Simulation summary

rhombohedral AlInO3 (space group R-3, no. 148)
functional: TM
cell volume per atom: 10.6 A^3/atom

monoclinic Cd4Mg2SeSTe4 (space group Cm, no. 8)
functional: MACE-MPA-0 (machine-learned potential)
cell volume per atom: 33.0 A^3/atom

β-BeO, -2% biaxial strain in the (110) plane
functional: r2SCAN+rVV10
cell volume per atom: 6.9 A^3/atom
experiment: unstrained BeO (P42/mnm): volume = 6.97 Å³/atom (diffraction)

trigonal Ti2HfTe6 (space group P-31m, no. 162), -1% biaxial strain in the (0001) plane
functional: HSE06+D3(BJ)
cell volume per atom: 25.4 A^3/atom

BSi2As (space group I-42d), +1% biaxial strain in the (100) plane
functional: Hartree-Fock
cell volume per atom: 17.1 A^3/atom

Hf3Mo2WN6 (space group R32)
functional: PBEsol
cell volume per atom: 12.4 A^3/atom

C15 Co2Zr (space group Fd-3m, no. 227)
functional: TM
cell volume per atom: 13.3 A^3/atom
experiment: volume = 13.89 Å³/atom (diffraction)

monoclinic GaCu2Ca2 (space group C2/m, no. 12)
functional: r2SCAN
cell volume per atom: 20.5 A^3/atom